First-principles data

HSE06 hybrid DFT run on K₂MgTe₄Ti in #121 finished: energy of formation = -1.0 eV/atom
HSE06 hybrid DFT run on AgGaNi₂ in #123, same cell size and shape as PdNi₂Ga (remark: doubtful: it relaxed to a cell whose proportions differ from the given one's by over 8%) finished: net moment = 0.1 μB/atom
WC run on Al₅AsGaP₅ in #8, under 3 GPa finished: computed band gap = 1.3 eV
rVV10 run on HfPtSe₆Sn in #146, -2.4% (0001) biaxial strain finished: lowest optical phonon at the zone centre (negative if imaginary) = -37.73 cm⁻¹
DFT (PBEsol) run on AlMn₂Mo in #225, under biaxial strain of -4.5% in the (001) plane, other dimensions fixed finished: net moment = 0.2 μB/atom
HSE12 run on MgTe (magnesium telluride) in #216, uniaxial strain ε = +1% along [001] finished: computed smallest direct gap = 3.496 eV; vs observed: unstrained MgTe (F-43m): band gap = 3.5 eV (quoted in the Experimental column of Table 1)
PET-OMAD-S (machine-learned potential) run on In2Ga2NAs3 in Cm finished: shear modulus (Hill average) = 35.05 GPa, Young's modulus (Hill average) = 90.23 GPa, highest zone-centre vibration of the computed cell = 543.2 cm⁻¹, energy of mixing from Ga4NAs3 and In4NAs3 in the Cm structure = -18.22 meV/atom, Poisson's ratio (Hill average) = 0.287, Vickers hardness (empirical estimate) = 5.293 GPa
HSE06 hybrid DFT run on PbNb2O6 in C2/m finished: bulk modulus = 97 GPa